Fe2SiO4 in Pnma, orthorhombic, (010)-oriented surface, on: cation; r2SCAN+U (remark: with the H2O split); energy change upon H2O adsorption on a metal or metalloid ion: -1.87 eV
PtGaO4 in I41md, tetragonal; DFT-HSE06; theoretical bandgap: 0.21 eV
spinel CdCr2O4; r2SCAN+U; crystal density: 5.81 g/cm³; decomposition energy (negative if stable): -42 meV/atom; vs experimental value: density = 5790 kg/m³
Ag7Al in P4/mmm, tetragonal, (201)-oriented surface, slab: large; DFT-r2SCAN; r2SCAN-calculated adsorption energy E_ads for H2O: -0.35 eV; r2SCAN-calculated adsorption energy E_ads for NH3: -0.68 eV; E_ads(H2O) − E_ads(NH3) (r2SCAN): 0.33 eV
monoclinic KErW2O8, neutral V_{O} defect, O-rich; DFT-r2SCAN; E_f: 5.57 eV
Ca2LaTaO6 in Pc, monoclinic; DFT-HSE06; theoretical smallest direct gap: 5.92 eV; theoretical electronic band gap Eg with SOC included: 5.73 eV
CdAlSbTe in Pmn21, orthorhombic, (100)-oriented surface, against: Si; band alignment (HSE06, as a correction to r2SCAN+rVV10); HSE06 conduction band offset relative to silicon: 0.77 eV; energy barrier for hole transfer from silicon calculated with the HSE06 hybrid functional: -0.07 eV; min(CBO, VBO) vs. Si (HSE06): -0.07 eV
La11In8Ga12VO48 in C2, monoclinic; r2SCANh (remark: the magnetic order is undecided); magnetization M: 0.03 μB/atom
K2ZnO2 in Ibam, orthorhombic, (010)-oriented surface; HSE06, as a correction to r2SCAN+rVV10; HSE06 ionization potential of the most stable surface: 3.41 eV; electron affinity χ calculated with HSE06: -0.41 eV
ordered ZnTe0.5S0.5 in P3m1, trigonal; DFT-HSE06; theoretical bandgap: 1.24 eV; vs experimental value: ZnTe0.5S0.5 (alloy): band gap = 2.36 eV
CeRhAl4Si2 in P4/mmm, tetragonal; DFT-r2SCAN; crystal density: 4.74 g/cm³; decomposition energy (negative if stable): -51 meV/atom; cohesive energy: 4.81 eV/atom; DOS at the Fermi level: 0.31 per eV per atom
Ti2N in P-31m, trigonal; DFT-r2SCAN; magnetization M: 0.00 μB/atom
Cu3Mn3O8 in C2/m, monoclinic, neutral V_{O} defect; r2SCAN with the RPA's correction; RPA-corrected E_f(V_O): 2.62 eV
Ca2CuGa in P21/m, monoclinic; DFT-PBEsol; bulk modulus: 40 GPa
Na6PdSn2 in R-3m, rhombohedral, (0001)-oriented surface; DFT (LDA); electron work function: 2.91 eV
tetragonal SiS2; evGW0 from r2SCAN; smallest direct gap from eigenvalue self-consistent GW0: 4.96 eV
Zr2Mo2C3 in C2/m, monoclinic, dilute Bi impurity; DFT-r2SCAN; enthalpy of solution of Bi: 4.84 eV; enthalpy of solution of Bi at saturation: 4.84 eV; Bi impurity relaxation volume Ω_rel: 7.4 Å3
Sm2Rh3Ge in R-3m, rhombohedral, (11-23)-oriented surface; DFT-r2SCAN; surface energy per unit area: 1.50 J/m2
dehydroxylated pyrophyllite (Al2Si4O11) in P-1; r2SCAN+rVV10; minimum optical phonon frequency at q = 0: 79 cm^-1; highest optical phonon frequency for q → 0 including the nonanalytic term: 1253 cm^-1
NaCl-type RbBr; r2SCAN+rVV10; volume: 40.1 Å^3/atom; vs experimental value: volume = 40.65 Å³/atom (diffraction)
Zr3Si in P42/n, tetragonal, (120)-oriented surface; r2SCAN+rVV10; surface energy per unit area: 2.07 J/m2
Zr3CoGa3 in Cmcm; DFT-r2SCAN; crystal density: 7.22 g/cm³; decomposition energy (negative if stable): 73 meV/atom; cohesive energy: 4.90 eV/atom; DOS at the Fermi level: 0.54 per eV per atom
In2SeS2 in I41md, tetragonal; DFT-HSE06; formation energy from the elements: -0.65 eV/atom
Mg7Si8O22(O2) in C2/m, monoclinic; the study of doping limits (r2SCAN, against HSE06's band edges); n-type Fermi-level pinning position below the conduction band edge: 3.08 eV; p-type doping limit relative to the valence band maximum: 0.30 eV
Ta2S in Pbcm, orthorhombic, O_{i} defect; DFT-r2SCAN; binding energy of an extra oxygen atom to the host lattice: 3.27 eV; relaxation volume of one O interstitial: 8.2 Å3; M_tot(host cell + one O atom) − M_tot(host cell): 0.00 μB
Ba4Cu in Cmce, orthorhombic; vdW-DF3-opt2; crystal density: 4.03 g/cm³; decomposition energy (negative if stable): 42 meV/atom; DOS at the Fermi level: 1.31 per eV per atom
Zr2N in P42/mnm, tetragonal, (111)-oriented surface; RPBE; E_ads of CO (RPBE): -3.05 eV
PdCu5 in Cmmm, orthorhombic; DFT-r2SCAN; magnetization M: 0.00 μB/atom
Mn4FeAl5 in P4/mmm, tetragonal; DFT-r2SCAN; bulk modulus: 105 GPa
HgBiSb in P3m1, trigonal; r2SCAN+rVV10; formation energy from the elements: 0.05 eV/atom
BaSrZnWO6 in F-43m, cubic; r2SCAN+rVV10; energy of the next band above the CBM at the same k-point, relative to the CBM: 1.03 eV; smallest energy separation to the next band among states near the valence band maximum: 0.00 eV; hole effective mass in the lightest direction: 0.86 m₀; mh* along the heaviest direction: 0.86 m₀; abs(Ev↑ − Ev↓): 0.00 eV; vertical energy spacing from the valence band edge to the next band below: 0.00 eV
AuTi5N4 in P63/mmc; DFT-r2SCAN; volume: 11.0 Å^3/atom